Computed values

Formula  Symmetry  Case  measured  Functional  Remark  Result
CrSi  P213  -  a = 4.629 Å (cubic B20, X-ray diffraction)  revTPSS  -  lattice constant a 4.555 Å
inverse Heusler Fe2CoSi  F-43m  -  -  PBEsol  -  formation energy -0.4 eV/atom
rock-salt strontium sulphide  -  -  electronic permittivity = 4.4 (rock-salt)  HSEsol  -  electronic permittivity 4.31
La3CuGeSe7  P63  -  a = 10.725 Å (hexagonal)  r2SCAN  -  lattice constant a 10.776 Å; lattice constant c 6.197 Å
hexagonal Ce7Ni3  P6_3mc, hexagonal  -  -  r²SCAN+rVV10  it relaxed far from the starting structure; in its own antiferromagnetic order  magnetic moment 0.0 μB/atom
cubic BST 50/50 (BaSrTi2O6)  Fm-3m, cubic  -  BaSrTi2O6 (alloy, Pm-3m): smallest direct gap = 3.96 eV (film, optical transmittance)  RPBE  -  computed least direct gap 1.79 eV
pyrite-type nickel diselenide  Pa-3, cubic  -  volume = 17.65 Å³/atom (diffraction)  r²SCAN-L  -  volume 18 Å³/atom
1T-tin(IV) sulfide  -  -  electronic permittivity = 5.7 (along c)  HSEsol  -  electronic permittivity 6.00
triclinic Hg7InS6Cl5  P-1, triclinic  -  Hg7InS6Cl5 (triclinic): band gap = 2.54 eV  HSE06  -  computed band gap 2.6 eV
cadmoselite (cadmium(II) selenide)  -  -  zone-centre TO phonon = 166 cm⁻¹ (wurtzite, single crystal, A1)  BLYP  the highest polar mode's  TO phonon at Γ 145 cm⁻¹
defect chalcopyrite HgIn2Te4  -  -  band gap = 0.86 eV (defect chalcopyrite (uncertain), 298 K)  HSE06  -  computed least direct gap 1.31 eV
CsPbI2Br  Pnma  -  -  r²SCAN-L  -  lattice constant a 9.060 Å; lattice constant b 11.691 Å; lattice constant c 8.635 Å
monoclinic Ag7PbP3S12  P2_1/c, monoclinic  on the r2SCAN structure  -  HISS  -  computed least direct gap 3.05 eV
B11 ZrAg  P4/nmm  -  -  optB88-vdW  -  formation energy -0.1 eV/atom
trigonal caesium hexafluorohafnate (Cs2HfF6)  P-3m1, trigonal  -  -  PBEsol, harmonic, on the crystal relaxed again in that  -  highest phonon at Γ with LO-TO splitting 572 cm⁻¹
indium(III) antimonide (InSb)  -  on the r2SCAN+rVV10 structure  band gap = 0.16 eV  PBE0  -  computed least direct gap 0.90 eV
cubic strontium dinitrate (Sr(NO3)2)  Pa-3, cubic  -  -  HSE06  -  computed band gap 6.0 eV
aragonite-type lead(II) carbonate  -  -  formation enthalpy = -699.6 kJ/mol (orthorhombic, 298 K)  HSE06+D3  D3 may have made this false  formation energy -1.4 eV/atom
orthorhombic molybdenum(II) iodide (MoI2)  Cmce, orthorhombic  -  -  B3LYP  it relaxed far from the starting structure  computed band gap 2.9 eV
table salt (NaCl)  -  -  bulk modulus = 24 GPa (300 K)  r²SCANh  -  bulk modulus 27 GPa
palladium cobalt oxide delafossite  -  -  -  r2SCAN  -  formation energy -1.1 eV/atom
kagome CsTi3Bi5  -  -  -  r2SCAN  -  cohesive energy 3.29 eV per atom
palmierite-type strontium orthophosphate  -  -  volume = 12.76 Å³/atom (300 K, diffraction)  PBE+D3  -  volume 13 Å³/atom
monoclinic cupric fluoride  P2_1/c, monoclinic  -  volume = 11.45 Å³/atom (diffraction)  PBE  -  volume 12 Å³/atom
tolbachite (cupric chloride)  -  -  -  BLYP  it relaxed far from the starting structure  computed least direct gap 0.72 eV
galenobismutite (PbBi2S4)  -  -  volume = 25.03 Å³/atom (diffraction)  revPBE  it relaxed far from the starting structure  volume 28 Å³/atom
Ti2GeC MAX phase  P63/mmc  -  a = 3.07, c = 12.93 Å (MAX phase)  r²SCAN+D3  -  lattice constant a 3.066 Å; lattice constant c 12.849 Å
cubic uranium trisilicide (USi3)  Pm-3m, cubic  -  -  BEEF-vdW  -  spin moment of U 0.00 μB
AgCd2GaS4  Pmn21  on the r2SCAN structure  band gap = 2.28 eV (single crystal, 297 K, optical absorption edge)  DD-RSH-CAM with spin-orbit coupling  -  computed least direct gap 2.81 eV
monoclinic TlGaSe2  C2/c  -  -  LDA  -  computed least direct gap 1.01 eV
alpha-Al2O3  R-3c  -  volume = 8.49 Å³/atom (diffraction)  HSE06  -  volume 8 Å³/atom
B1 potassium fluoride  -  -  highest zone-centre phonon = 185.8 cm⁻¹  PBE  without LO-TO splitting  highest zone-center phonon 165 cm-1